Computed values

(101) CaCu4Zn4 surface in I4/m, No. 87, 3.8 Å film / r2SCAN+D3(BJ) / work function φ: 3.97 eV
(100) V5Sn surface in Cmmm, No. 65, 6.5 Å film / HSE06 / work function φ: 4.89 eV
Mg3Au2In in P4/mmm, (101) surface, 9.4 Å film / r2SCAN+D3(BJ)-ATM (remark: doubtful) / electronic density of states near the Fermi level (within about 0.2 eV): 0.314 states/eV per atom
(11-20) Sc2BiTe surface in R-3m, No. 166, 4.2 Å film / PBEsol / specific surface energy: 0.79 J m⁻²
Ca2Nb2O7 (calcium pyroniobate) in C2/m, No. 12, (110) surface, 10.9 Å film / r²SCAN / E_vac − E_CBM: 2.50 eV
Sc2Rh5B2Si in P4/mbm, No. 127, antimony substitutional on silicon, 1 in 4 / r2SCAN+SOC / substitution energy E_sub: 1.06 eV
La4YCu5 in P4/mmm, No. 123 / BLYP / electronic density of states near the Fermi level (within about 0.2 eV): 0.980 states/eV per atom
Ag7InSn2 in C2/m / r²SCAN / electronic density of states near the Fermi level (within about 0.4 eV): 0.291 states/eV per atom / modulus of rigidity (Hill average): 19.91 GPa / polycrystalline Young's modulus (Hill): 55.31 GPa / alloy formation enthalpy from the C2/m parent compounds Ag7Sn3 and Ag7In3: 3.526 meV per atom / Poisson's ratio (Hill): 0.389 / longitudinal wave velocity of the polycrystalline aggregate: 3.389 km s⁻¹
CsNiBr3 in P63/mmc, neutral Ni vacancy, 30-atom cell, from the pure elements / PET-OMat-S (machine-learned potential) / defect formation enthalpy ΔHf: 1.34 eV
Zr3Ni in Cmcm, No. 63 / PBEsol / electronic density of states near the Fermi level (within about 0.4 eV): 1.056 states/eV per atom
rock-salt gallium(II) telluride, germanium substitutional on gallium, 1 in 27 / vdW-DF3-opt2 (remark: doubtful) / electronic density of states near the Fermi level (within about 0.4 eV): 0.474 states/eV per atom
Fe6Co5Ni in P-3m1, No. 164 / PBEsol / atomic volume: 11.0 Å3/atom
alpha2-trititanium aluminide / EAM (force field) / atomic volume: 17.2 Å3/atom; vs experimental value: volume 16.72 Å³/atom (300 K, diffraction)
ordered Sc0.2Al0.8N in I-4m2, No. 119, neutral aluminum interstitial, 50-atom cell, from the pure elements / LDA (remark: doubtful: it includes the strain energy of another functional's geometry) / defect formation enthalpy ΔHf: 4.73 eV
ordered LiTa1.75Nb1.25O8 in P1, No. 1 / SevenNet-0+D3(BJ) (machine-learned potential) / polycrystalline transverse sound velocity: 2.824 km s⁻¹ / Debye characteristic temperature from elastic data: 413.4 K
NbV4In in F-43m, No. 216, neutral niobium-site vacancy, 24-atom cell / r²SCAN / electronic density of states near the Fermi level (within about 0.4 eV): 1.078 states/eV per atom
YAgOSe in R-3m / HSE06 / calculated maximum gap around the Fermi energy: 1.591 eV / calculated HOMO-LUMO energy gap ΔEHL: 1.591 eV
(010) ordered PbSnSe0.5Te1.5 surface in C2/m, No. 12, 11.1 Å film / r²SCAN / E_vac − E_CBM: 4.22 eV
NbMo3S4Se4 in Cm / HSE06+D3(BJ) (remark: doubtful: it includes the strain energy of another functional's geometry) / heat of formation: -0.94 eV/atom
Ba2Nb5O9 in P4/mmm, Rb substituting for Ba, 1 in 4 / r²SCAN / a-axis lattice constant: 4.166 angstrom / c lattice constant: 12.29 angstrom / average distance from the dopant site to its 12 nearest neighbors: 2.942 angstrom / per-atom volume change ΔV/V0: -0.327 %
YRh4Si2 in P42/mnm, No. 136, neutral yttrium-site vacancy, 28-atom cell / LDA / electronic density of states near the Fermi level (within about 0.4 eV): 0.763 states/eV per atom
ordered BaIrSn0.5Si0.5 in P4mm, No. 99, antimony substitutional on tin, 1 in 4 / LDA / electronic density of states near the Fermi level (within about 0.4 eV): 0.585 states/eV per atom
SrCa5Se6 in C2/m, (010) surface, 18.9 Å film / HSE06 / E_vac − E_CBM: 2.32 eV
NiZnAs in P4/nmm, No. 129 / LDA (remark: without LO-TO splitting) / ω_max(Γ): 266 cm-1